Calculated properties

| formula | symmetry | case | experiment | functional | remark | result |
|---|---|---|---|---|---|---|
| GeSb2Se2Te2 | - | sheet | - | r²SCAN | - | cell length a 4.118 Å; height difference Δz between the highest and lowest atoms 10.80 Å |
| cuprite (Cu$_{2}$O) | - | - | band gap 2.17 eV (cuprite) | LDA | - | calculated lowest direct bandgap 0.598 eV |
| trigonal GaInPSb | No. 156 | Si$_{\mathrm{P}}$, +2% biaxial strain in the (0001) plane (indexed on the ordered cell), 1 in 9 | - | GGA-PBE | - | cell length a 4.359 Å; unit-cell parameter c 7.144 Å; average bond length at the dopant site (4 nearest neighbors) 2.571 Å; per-atom volume change ΔV/V$_{0}$ 0.562 % |
| monoclinic NiCdCl$_{4}$ | No. 12 | free-standing 2D crystal, 2 layers thick | - | HSEsol | - | net spin moment 0.33 Bohr magnetons per atom |
| rhombohedral GaInSSe | No. 160 | - | - | PBE0 | - | calculated lowest direct bandgap 2.105 eV |
| hexagonal ZrN | No. 194 | - | - | PW91 | doubtful | average electron speed at the Fermi level 4.788 10⁵ m/s |
| monoclinic ordered Sn$_{0.375}$Ge$_{0.625}$ | No. 8 | - | - | GGA-PBEsol | - | electronic DOS in a window of about ±0.4 eV centered on the Fermi energy 0.179 states/eV per atom |
| tetragonal InNiAg | No. 107 | - | - | GGA-PBEsol | - | cell length a 3.156 Å; unit-cell parameter c 9.458 Å; ρ$_{calc}$ 9.919 g/cm^3; average nearest-neighbor distance 2.653 Å; smallest interatomic separation 2.628 Å |
| Hf2TiC3 | Immm | (001) surface, 9.6 Å film | - | SevenNet-0 (machine-learned potential) | - | specific surface energy 3.18 J/m2 |
| monoclinic In$_{6}$Se$_{5}$S | No. 8 | free-standing 2D crystal, 2 layers thick | - | PET-OMat-S+D3(BJ) (machine-learned potential) | - | energy of cleavage 0.32 J/m2 |
| rhombohedral HfCdO$_{3}$ (11-20) | No. 161 | film thickness 8.3 Å | - | r²SCAN | - | electron affinity χ 3.80 eV |
| monoclinic VTaO$_{5}$ (001) | No. 11 | film thickness 12.4 Å | - | HSE06 | - | electron affinity χ 4.97 eV |
| VWSi4 | C2/m | (100) surface, 11.8 Å film | - | GGA-PBE | - | average nearest-neighbor distance 2.537 Å; separation of the film's two opposite outermost atomic planes 10.23 Å; smallest interatomic separation 2.497 Å |
| monoclinic ordered In$_{0.75}$Al$_{0.25}$As (010) | No. 8 | film thickness 10.5 Å | - | LDA | - | ionization energy 5.17 eV |
| monoclinic VRuO$_{4}$ (010) | No. 14 | film thickness 7.2 Å | - | r²SCAN | - | electronic DOS in a window of about ±0.2 eV centered on the Fermi energy 0.642 states/eV per atom |
| NiSi | - | (001) film, about 8 Å thick | - | GGA-PBE | - | electronic DOS in a window of about ±0.2 eV centered on the Fermi energy 0.477 states/eV per atom |
| 3R-MoSSe | R3m | - | - | PET-MAD-S 1.6+D3(BJ) (machine-learned potential) | - | volume per atom 19.2 Å³ per atom |
| rhombohedral GeBiSbTe4 | R3m | neutral vacancy on the bismuth sublattice, 28 atoms per supercell | - | rev-vdW-DF2 | - | average displacement of first-nearest-neighbor atoms away from the defect site -0.040 Å; greatest distance moved by any host atom 0.271 Å |
| monoclinic ordered GaSe$_{0.5}$S$_{0.5}$ | No. 12 | free-standing 2D crystal, 1L | - | HSE06@PBE | - | calculated lowest direct bandgap 3.175 eV |
| trigonal Sn$_{3}$CGe$_{2}$ (11-20) | No. 156 | film thickness 8.1 Å | - | GGA-PBEsol | doubtful: the gap is so narrow that the bands may be crossed or inverted | calculated lowest direct bandgap 0.128 eV |
| monoclinic ordered Sc$_{0.75}$Al$_{0.25}$N | No. 12 | - | - | GGA-PBE | - | G$_{VRH}$ 146.0 GPa; Hill-averaged Young's modulus 353.9 GPa; Hill-averaged Poisson ratio 0.212; longitudinal acoustic velocity (polycrystalline average) 9.759 km/s; isotropic aggregate V$_{S}$ 5.899 km/s; Debye temperature (elastic) 878.9 K |
| trigonal Li$_{2}$Na$_{2}$Se$_{3}$S | No. 156 | - | - | PET-OMat-S (machine-learned potential) | - | formation energy from the elements -0.83 eV per atom |
| SnSiO4 | Cmmm | - | - | GGA-PBEsol | - | cell length a 6.276 Å; lattice constant b 6.437 Å; unit-cell parameter c 2.956 Å; ρ$_{calc}$ 5.862 g/cm^3; average nearest-neighbor distance 1.839 Å; average distance d$_{avg}$ from Si to the 6 nearest atoms 1.831 Å |
| zinc-blende AlSb (110) | - | film thickness 6.5 Å | bulk AlSb (zincblende, F-43m): band gap 1.58 eV (300 K) | GGA-PBE | - | calculated E$_{gap}$ 0.00 eV |
| wurtzite GaN | - | - | volume 11.52 Å³/atom (diffraction) | LDA | - | volume per atom 11.2 Å³ per atom |
| B1 CdO | - | P$_{\mathrm{O}}$, 1-in-16 replacement | - | r²SCAN | doubtful: the moment doesn't fit the electron count, so bands are partly filled on this k-mesh | total magnetic moment per cell 0.819 μB; highest spin moment of any atom 0.151 μB |
| HfSiO4 | Cmmm | P substituting for O (next to 1 Si), 12.5% P | - | GGA-PBEsol | doubtful: the moment doesn't fit the electron count, so bands are partly filled on this k-mesh | total magnetic moment per cell 0.897 μB; highest spin moment of any atom 0.294 μB |
| AgCuS | Cmcm | - | AgCuS (room-temperature orthorhombic (beta), Cmc21): band gap 1.25 eV (powder, 300 K, diffuse reflectance) | GGA-PBEsol | doubtful: the gap is so narrow that the bands may be crossed or inverted | calculated lowest direct bandgap 0.295 eV |
| zinc-blende ZnS (110) | No. 216 | film thickness 15.1 Å | - | GGA-PBE | doubtful: it includes the strain energy of another functional's geometry | specific surface energy 0.43 J/m2 |
| InAl3As4 | P-43m | Pb substituting for Al, 1 in 12 | - | r²SCAN | doubtful: it includes the strain energy of another functional's geometry | ΔE$_{sub}$ 2.12 eV |
| defect chalcopyrite Ga$_{2}$CdSe$_{4}$ | No. 82 | Ge$_{\mathrm{Ga}}$ (site 1 of 2), 1-in-10 replacement | - | r²SCAN | - | total magnetic moment per cell 0.999 μB; highest spin moment of any atom 0.158 μB |
| cubic OsK$_{2}$Br$_{6}$ | No. 225 | - | - | GGA-PBE | - | electronic DOS in a window of about ±0.4 eV centered on the Fermi energy 0.441 states/eV per atom; DOS spin polarization near E$_{F}$ -67.68 %; highest spin moment of any atom 1.312 μB |